Q: What does EAM (force field) give for Co6CuAg (Pmm2)?
A: The shear modulus (Hill average) is 49.99 GPa, the Young's modulus (Hill average) is 135.4 GPa, the highest zone-centre vibration of the computed cell is 290.0 cm⁻¹, the energy of mixing from Co3Ag and Co3Cu in the Pmmn structure is 15.45 meV/atom, the Poisson's ratio (Hill average) is 0.355 and the longitudinal speed of sound in a polycrystal is 4.959 km/s.

Q: What does DFT-PBEsol give for the (100) surface of BaCoSi (P4/nmm) (7.8 Å thick film)?
A: The density of states within about 0.2 eV of the Fermi level is 0.751 states/eV per atom and the largest spin moment on one atom is 0.000 μB.

Task: estimate the r²SCAN+rVV10 result for the (110) surface of IrCo2Ga (F-43m) (8.2 Å thick film).
Answer: magnetic moment 1.04 μB per atom

Task: estimate the DFT-HSE06 result for the (001) surface of 3C-SrIrO3 (11.0 Å thick film).
Answer: calculated band gap 0.50 eV
As measured, bulk SrIrO3 (Pnma) has a band gap of 0 eV (a metal, no gap).

Q: What does DFT-PBEsol give for the (100) surface of Ru2Co2NiSi10 (C2/m) (9.1 Å thick film)?
A: The surface energy is 2.09 J/m².

Task: estimate the DFT-r2SCAN result for Zr substituting for Ti in TiAuAl2 (P4/mmm) (25% Zr).
Answer: lattice constant a 4.088 Å, lattice constant c 3.863 Å, mean distance from the doped site to its 12 nearest neighbours 2.881 Å and change in volume per atom 2.747 %

Q: What does r²SCAN+SOC give for a Ga atom occupying a B lattice site (Ga_B) in MgRh2PtB (P4/mmm) (sublattice concentration 1/8) (remark: doubtful: it includes the strain energy of another functional's geometry)?
A: The substitution energy is 1.61 eV.

Q: What does DFT-HSE06 give for the (010) surface of BaBi2O6 (Fddd) (4.0 Å thick film)?
A: The calculated band gap is 3.02 eV.
Measurements on bulk BaBi2O6 (PbSb2O6 type, P-31m) find a band gap of 1.93 eV.

Q: What does PET-OMAD-S (machine-learned potential) give for Ta4Ru3Al (P4/mmm)?
A: The lowest optical phonon at the zone centre (negative if imaginary) is 55.28 cm⁻¹.

Q: What does DFT-PBEsol give for a neutral Bi-on-Cu antisite (3-fold site) in Cu4BiP10 (R3m) (30-atom cell, from the pure elements)?
A: The formation energy is 1.70 eV.

Task: estimate the DFT (LDA) result for a neutral missing K atom (v_K) in K2NaInP2 (C2/c) (24-atom supercell) (remark: doubtful: the moment doesn't fit the electron count, so bands are partly filled on this k-mesh).
Answer: net spin moment of the cell 0.630 μB and largest spin moment on one atom 0.059 μB

Task: estimate the TM result for the (0001) surface of Au3Sn3Bi (R-3) (12.1 Å thick film) (remark: doubtful: it includes the strain energy of another functional's geometry).
Answer: surface energy 0.51 J/m²

Task: estimate the DFT-PBEsol result for Ag2Ga2Te3Se (Fmm2).
Answer: formation energy -0.24 eV per atom

Q: What does DFT (LDA) give for a neutral missing Zr atom (v_Zr) in Zr2In9 (P-3) (In-rich limit, 33-atom supercell) (remark: doubtful: it includes the strain energy of another functional's geometry)?
A: The formation energy is 0.50 eV.

Task: estimate the DFT-r2SCAN result for Cd substituting for Mg in Ba2MgBiO6 (Fm-3m) (1 in 4).
Answer: density of states within about 0.4 eV of the Fermi level 0.731 states/eV per atom

Q: What does DFT-HSE06 give for Y3Pd3Ag2 (P6_3/mcm)?
A: The density of states within about 0.4 eV of the Fermi level is 0.507 states/eV per atom.